{"compound": "HfSi2O6", "space_group": "C222", "system": "-1.6% biaxial strain in the (100) plane", "method": "PBE", "a [Å]": 5.323, "unit-cell edge length b [Å]": 9.785, "cell length c [Å]": 5.950, "mass per unit volume [g/cm^3]": 3.544, "mean NN distance [Å]": 1.668, "minimum first-shell distance around Hf [Å]": 1.946}
{"compound": "Ir1 O4 Pt1", "space_group": "No. 164", "system": "-0.8% biaxial strain in the (0001) plane", "method": "PBE+D3(BJ)", "a [Å]": 3.119, "cell length c [Å]": 8.443, "mass per unit volume [g/cm^3]": 10.53, "mean NN distance [Å]": 2.030, "minimum first-shell distance around O [Å]": 2.021, "d_max from O to its first coordination shell [Å]": 2.039}
{"compound": "Co2 Ge2 Sm1", "space_group": "No. 139", "system": "-2.4% biaxial strain in the (001) plane", "method": "PBEsol", "a [Å]": 3.840, "cell length c [Å]": 10.53, "mass per unit volume [g/cm^3]": 8.848, "mean NN distance [Å]": 2.443, "minimum first-shell distance around Co [Å]": 2.293, "d_max from Co to its first coordination shell [Å]": 2.293, "measured": "unstrained Co2 Ge2 Sm1 (I4/mmm): a = 4.01, c = 10.12 Å (powder X-ray diffraction)"}
{"compound": "CuAu-type InGaAs2", "system": "at 3 GPa", "method": "PBEsol", "a [Å]": 4.085, "cell length c [Å]": 5.817, "mass per unit volume [g/cm^3]": 5.720, "mean NN distance [Å]": 2.475, "minimum first-shell distance around As [Å]": 2.441, "d_max from As to its first coordination shell [Å]": 2.578}
{"compound": "Gd5 In11 Ni6", "space_group": "No. 65", "method": "PBE+U", "a [Å]": 14.56, "unit-cell edge length b [Å]": 14.65, "cell length c [Å]": 4.352}
{"compound": "ZrTi5N6", "space_group": "C2/m", "system": "-1.2% uniaxial strain along [010]", "method": "PBEsol", "a [Å]": 13.20, "unit-cell edge length b [Å]": 2.983, "cell length c [Å]": 6.070, "mass per unit volume [g/cm^3]": 5.919, "mean NN distance [Å]": 2.083, "minimum first-shell distance around Zr [Å]": 2.187}
{"compound": "Hf1 O4 Zr1", "space_group": "No. 59", "system": "at 4.5 GPa", "method": "PBEsol", "a [Å]": 3.549, "unit-cell edge length b [Å]": 3.549, "cell length c [Å]": 10.20, "mass per unit volume [g/cm^3]": 8.627, "mean NN distance [Å]": 2.066, "minimum first-shell distance around Hf [Å]": 2.060}
{"compound": "TaSbSe5", "space_group": "Pm", "system": "at 1 GPa", "method": "PBE+D3(BJ)", "a [Å]": 5.775, "unit-cell edge length b [Å]": 3.926, "cell length c [Å]": 8.932, "mass per unit volume [g/cm^3]": 5.802, "mean NN distance [Å]": 2.539, "minimum first-shell distance around Sb [Å]": 2.603}
{"compound": "Nb1 O4 Sc1", "space_group": "No. 115", "method": "PBE", "a [Å]": 3.516, "cell length c [Å]": 5.266, "mass per unit volume [g/cm^3]": 5.149, "mean NN distance [Å]": 2.015, "minimum first-shell distance around Sc [Å]": 2.056, "d_max from Sc to its first coordination shell [Å]": 2.056}
{"compound": "Mg1 O2 Zn1", "space_group": "No. 156", "system": "P3m1 order with 17% unlike pairs", "method": "LDA", "a [Å]": 3.227, "cell length c [Å]": 15.26, "mass per unit volume [g/cm^3]": 4.405, "mean NN distance [Å]": 1.951}
{"compound": "Hf1 S8 Zr3", "space_group": "No. 115", "method": "PBEsol", "a [Å]": 4.359, "cell length c [Å]": 12.60, "mass per unit volume [g/cm^3]": 4.915, "mean NN distance [Å]": 2.532, "minimum first-shell distance around Hf [Å]": 2.528, "d_max from Hf to its first coordination shell [Å]": 2.528}
{"compound": "Ge1 O6 Si2", "space_group": "No. 21", "system": "-2% biaxial strain in the (100) plane", "method": "PBEsol", "a [Å]": 5.276, "unit-cell edge length b [Å]": 8.902, "cell length c [Å]": 5.581, "mass per unit volume [g/cm^3]": 2.848, "mean NN distance [Å]": 1.635, "out-of-plane strain normal to (100) [%]": 2.010}
{"compound": "Ge1 O6 Sr1 V2", "space_group": "No. 9", "method": "PBE+U", "a [Å]": 10.74, "unit-cell edge length b [Å]": 9.287, "cell length c [Å]": 5.609, "angle β between the conventional lattice vectors a and c [deg]": 107.3}
{"compound": "Br2 K2 P2 Zn3", "space_group": "No. 46", "method": "PBE", "a [Å]": 14.22, "unit-cell edge length b [Å]": 11.64, "cell length c [Å]": 6.239, "mass per unit volume [g/cm^3]": 3.192, "mean NN distance [Å]": 2.613, "minimum first-shell distance around K [Å]": 3.418}
{"compound": "SnSiO4", "space_group": "C2", "method": "PBEsol", "a [Å]": 5.252, "unit-cell edge length b [Å]": 9.313, "cell length c [Å]": 8.906, "mass per unit volume [g/cm^3]": 3.215, "mean NN distance [Å]": 1.700, "angle β between the conventional lattice vectors a and c [deg]": 90.86}
{"compound": "PrV4Mn4Co4", "space_group": "I4/mmm", "method": "PBE", "a [Å]": 8.490, "cell length c [Å]": 4.818}